First-principles data

## LaMn2Si2 in I4/mmm
BLYP results
N(E) within ~0.2 eV of E_F: 0.621 states/eV per atom
spin polarization near E_F: -3.18 %
maximum atom-resolved spin moment: 1.754 μ_B
lab value: ordered moment 2.4 μB (for Mn, roughly, the total moment in a canted structure, at 2 K, by neutron diffraction)